First-principles data

formula & space group & functional & bulk elastic modulus [GPa] & lab value \\
\hline
Mg2ZnCd2O5 & Imm2 & DFT-PBEsol & 116 & - \\
CdHg6S7 & R3m & PET-MAD-S 1.6 (machine-learned potential) & 55 & - \\
WRh4Al3 & P4/mmm, No. 123 & DFT-PBEsol & 238 & - \\
V2W3C2N3 & P-6m2, No. 187 & DFT-PBEsol & 373 & - \\
Cd5S2Se2Te & I-4m2 & Stillinger-Weber (force field) & 53 & - \\
Cs2LiRhF6 & P-3m1, No. 164 & PET-MAD-S 1.6 (machine-learned potential) & 27 & - \\
CdB2GeO6 & R-3, No. 148 & SevenNet-0 (machine-learned potential) & 135 & - \\
Nb10PbSi & C2/m, No. 12 & SevenNet-0 (machine-learned potential) & 164 & - \\
BaCa2LaAu & P4/mmm, No. 123 & DFT-PBEsol & 28 & - \\
PtCuAl2 & Fm-3m & PET-OMAD-S (machine-learned potential) & 152 & - \\
Ti4GaC2Se & P-6m2, No. 187 & DFT-PBEsol & 159 & - \\
Pb2Ag2SeTeF2 & P4mm, No. 99 & DFT-PBEsol & 62 & - \\
ordered Sn1.5Ge0.5C & Imm2, No. 44 & DFT-PBEsol & 94 & - \\
chalcopyrite AgInTe2 & - & DFT-PBEsol & 44 & bulk modulus 34.01 GPa (powder) \\
Ga2InN2Sb & Cm, No. 8 & PET-OMat-S (machine-learned potential) & 89 & - \\
Cs2K2OBr2 & I4/mmm & SevenNet-l3i5 (machine-learned potential) & 12 & - \\
MoNiCu & P-6m2, No. 187 & SevenNet-0 (machine-learned potential) & 209 & - \\
Ti4AuAg & Cmmm, No. 65 & SevenNet-0 (machine-learned potential) & 109 & - \\
K4CdBi2 & R-3m & DFT-PBEsol & 12 & - \\
Rb2LiAgThO4 & Cm, No. 8 & DFT-PBEsol & 51 & - \\
Ca4Cu4SbAs3 & I4mm & DFT-PBEsol & 66 & - \\
In2AlNSb2 & P3m1, No. 156 & DFT-HSE06 & 58 & - \\
AuGaS2 & R-3m, No. 166 & SG4 & 81 & - \\
MgIn5O8 & F-43m & MACE-MPA-0 (machine-learned potential) & 107 & - \\